{"compound": "CaRuFeP2", "space_group": "I-4m2", "method": "DFT (r2SCAN)", "cell volume per atom [A^3/atom]": 15.3}
{"compound": "TiPtGa intermetallic", "space_group": "P63/mmc", "method": "hybrid DFT (HSE06)", "cell volume per atom [A^3/atom]": 15.1}
{"compound": "Pt4Pd5 intermetallic", "space_group": "I4/mmm", "system": "under an applied pressure of 4 GPa", "method": "EAM (force field)", "cell volume per atom [A^3/atom]": 14.9}
{"compound": "C9H5N", "space_group": "P-1", "system": "under an applied pressure of 1 GPa", "experimental value": "C9H5N (P-1) at ambient pressure: volume 11.28 Å³/atom (120 K, diffraction)", "method": "rVV10", "cell volume per atom [A^3/atom]": 10.1}
{"compound": "Nb5Te2", "space_group": "I4/mmm", "system": "-1% biaxial strain in the (001) plane", "method": "rev-vdW-DF2", "cell volume per atom [A^3/atom]": 20.7}
{"compound": "AuNi2In2 intermetallic", "space_group": "I4mm", "method": "hybrid DFT (HSE06)", "remark": "doubtful: it relaxed to a cell whose proportions differ from the given one's by over 8%", "cell volume per atom [A^3/atom]": 16.9}
{"compound": "ordered Hf0.5Ti2.5Sn2", "space_group": "P4/m", "system": "under biaxial strain of -0.75% in the (001) plane", "method": "DFT (PBEsol)", "cell volume per atom [A^3/atom]": 19.1}
{"compound": "CaF2-type platinum dialuminide", "system": "+1% uniaxial deformation along [111]", "experimental value": "unstrained PtAl2 (Fm-3m): volume 17.20 Å³/atom (diffraction)", "method": "LAK", "cell volume per atom [A^3/atom]": 17.4}
{"compound": "Sr4Ni3AuIn4 intermetallic", "space_group": "Pm", "method": "DFT (PBEsol)", "cell volume per atom [A^3/atom]": 23.3}
{"compound": "cadmium mercury zinc sulfide (CdHg2Zn2S5)", "space_group": "R3m", "method": "DFT (r2SCAN)", "cell volume per atom [A^3/atom]": 23.2}
{"compound": "Li2ZnGeSe4", "space_group": "I-42m", "experimental value": "Li2ZnGeSe4 (Pc): volume 23.15 Å³/atom (296 K, diffraction)", "method": "SevenNet-l3i5 (machine-learned potential)", "cell volume per atom [A^3/atom]": 23.9}
{"compound": "Zr5TaSi4", "space_group": "P4/m", "system": "-1.2% biaxial strain in the (001) plane", "method": "DFT (PBEsol)", "cell volume per atom [A^3/atom]": 17.5}
{"compound": "TiV2Mn", "space_group": "Fm-3m", "method": "MS0", "remark": "doubtful: a missing or small moment may come from starting with too little spin, or none", "cell volume per atom [A^3/atom]": 13.0}
{"compound": "Si3GeSn2", "space_group": "P3m1", "system": "under biaxial strain of -2% in the (0001) plane", "method": "DFT (PBEsol)", "cell volume per atom [A^3/atom]": 24.1}
{"compound": "L10 NiPt", "space_group": "P4/mmm", "system": "-1.2% biaxial strain in the (100) plane", "method": "r2SCAN-L", "cell volume per atom [A^3/atom]": 13.2}
{"compound": "Ca4Co3Ir3Pb2 intermetallic", "space_group": "R-3m", "system": "under biaxial strain of +2% in the (0001) plane", "method": "DFT (r2SCAN)", "cell volume per atom [A^3/atom]": 20.2}
{"compound": "FeCu7", "space_group": "Fm-3m", "method": "DFT (PBEsol)", "remark": "not the ground state", "cell volume per atom [A^3/atom]": 11.4}
{"compound": "Ni3Ti-type HfPd3", "experimental value": "volume 15.57 Å³/atom (diffraction)", "method": "optPBE-vdW", "cell volume per atom [A^3/atom]": 16.2}
{"compound": "SrGeSb2O8", "space_group": "C2/m", "method": "DFT (r2SCAN)", "cell volume per atom [A^3/atom]": 14.3}
{"compound": "silver thioarsenate", "space_group": "Pmn21", "system": "under an applied pressure of 0.5 GPa", "experimental value": "Ag3AsS4 (Pmn21) at ambient pressure: volume 22.33 Å³/atom (diffraction)", "method": "DFT (PBEsol)", "cell volume per atom [A^3/atom]": 21.6}
{"compound": "Fe5PtPdNi", "space_group": "Imma", "method": "MACE-MPA-0 (machine-learned potential)", "cell volume per atom [A^3/atom]": 12.9}
{"compound": "EuCu intermetallic", "space_group": "P63/mmc", "method": "optPBE-vdW", "cell volume per atom [A^3/atom]": 27.5}
{"compound": "Ag2InGaSeTe3", "space_group": "Cm", "system": "ordered Cm structure with 50% unlike-atom pairs", "method": "DFT (PBEsol)", "cell volume per atom [A^3/atom]": 30.0}
{"compound": "GePbC", "space_group": "I41md", "method": "HSE12", "cell volume per atom [A^3/atom]": 20.4}